Computed values

Experimentally, unstrained GaS (P63/mmc) has a volume of 21.57 Å³/atom (diffraction).
Q: What does PET-MAD-S 1.6+D3(BJ) (machine-learned potential) give for beta-gallium(II) sulfide in P6_3/mmc (under uniaxial strain of +1.5% in the [0001] direction)?
A: The volume per atom is 22 Å³ per atom.

Q: What does PBEsol give for K3RbPd2H4 in Amm2?
A: The mh* (harmonic average over directions) is 1.243 mₑ, the isotropic shear modulus μ (Hill approximation) is 9.81 GPa, the Young's modulus (Voigt–Reuss–Hill average) is 24.92 GPa, the maximum zone-centre phonon frequency ω_max of the modelled cell is 1712 cm-1, the energy of mixing ΔE_mix (reference states: Rb2PdH2 and K2PdH2, both in space group I4/mmm) is 3.588 meV atom⁻¹ and the Poisson's ratio νH in the Hill approximation is 0.270.

Measurements on unstrained WNi4 (I4/m) find a volume of 11.67 Å³/atom (diffraction).
Q: What does r²SCAN give for D1a WNi4 (under uniaxial strain of +1.2% in the [110] direction)?
A: The volume per atom is 11 Å³ per atom.

Task: estimate the LDA result for K2CdSnS4 in I-42m ((110) biaxial strain, ε∥ = +1.5%, ε⊥ = 0).
Answer: E_strain 2.719 meV atom⁻¹ and average in-plane stress (tensile positive) 1.191 GPa